Computed values

We ran MACE-MPA-0 (machine-learned potential) on Al2 Ga1 Lu1 O6 (#160) (remark: without LO-TO splitting) and found that its highest Γ-point phonon frequency is 705 cm^-1.
We ran SevenNet-0 (machine-learned potential) on As1 Se1 Ta1 (#57) (remark: without LO-TO splitting) and found that its highest Γ-point phonon frequency is 232 cm^-1.
We ran PET-MAD-S 1.6 (machine-learned potential) on ZnTe (P6422) (+1.5% uniaxial strain along [0001]) (remark: without LO-TO splitting) and found that its highest Γ-point phonon frequency is 188 cm^-1. Measurements on unstrained ZnTe (F-43m) find a highest zone-centre phonon of 176.8 cm⁻¹ (inelastic neutron scattering at room temperature).
When Ga1 Ta1 Zr1 (#129) is calculated with DFT (PBEsol) (remark: without LO-TO splitting), the highest Γ-point phonon frequency is 223 cm^-1.
When La6IrO12 (R-3) is calculated with r2SCAN meta-GGA (remark: without LO-TO splitting), the highest Γ-point phonon frequency is 674 cm^-1.
When Al1 La1 S1 Se1 (#6) (-1.6% biaxial strain in the (001) plane) is calculated with DFT (PBEsol) (remark: doubtful: differences from other cells or methods may come from unequal k-meshes, smearings or other settings; without LO-TO splitting), the highest Γ-point phonon frequency is 320 cm^-1.
We ran PET-OMat-S (machine-learned potential) on Al3 O7 P1 (#160) (remark: without LO-TO splitting) and found that its highest Γ-point phonon frequency is 1143 cm^-1.
When Cu5 Pt3 (#166) is calculated with PET-OMAD-S (machine-learned potential) (remark: without LO-TO splitting), the highest Γ-point phonon frequency is 253 cm^-1.
When ThNBr (P4/nmm) is calculated with DFT (PBEsol) (remark: doubtful: it relaxed to a cell whose proportions differ from the given one's by over 8%; without LO-TO splitting), the highest Γ-point phonon frequency is 554 cm^-1.
When Ca1 Cu2 Pt3 (#191) is calculated with DFT (PBEsol) (remark: without LO-TO splitting), the highest Γ-point phonon frequency is 278 cm^-1.
We ran DFT (PBEsol) on Ca2 Cu1 O3 (#71) (+1.5% uniaxial strain along [001], other dimensions held) (remark: without LO-TO splitting) and found that its highest Γ-point phonon frequency is 653 cm^-1. Measurements on unstrained Ca2 Cu1 O3 (Immm) find a highest zone-centre phonon of 670 cm⁻¹ (powder, FTIR transmission).
We ran SevenNet-l3i5 (machine-learned potential) on F6 Hg1 Pd1 Tl2 (#12) (remark: without LO-TO splitting) and found that its highest Γ-point phonon frequency is 514 cm^-1.
We ran DFT (PBEsol) on Cl1 F1 Sn1 (#129) (remark: without LO-TO splitting) and found that its highest Γ-point phonon frequency is 282 cm^-1.
We ran PET-OMAD-S (machine-learned potential) on PdIn3Zn4 (P4/mmm) (remark: doubtful: it relaxed to a cell whose proportions differ from the given one's by over 8%; without LO-TO splitting) and found that its highest Γ-point phonon frequency is 168 cm^-1.
We ran SevenNet-0 (machine-learned potential) on Al2 Ge2 Y1 (#164) (remark: without LO-TO splitting) and found that its highest Γ-point phonon frequency is 252 cm^-1.
We ran PET-OMat-S (machine-learned potential) on Ca2MoCuN2 (Pmmm) (remark: without LO-TO splitting) and found that its highest Γ-point phonon frequency is 762 cm^-1.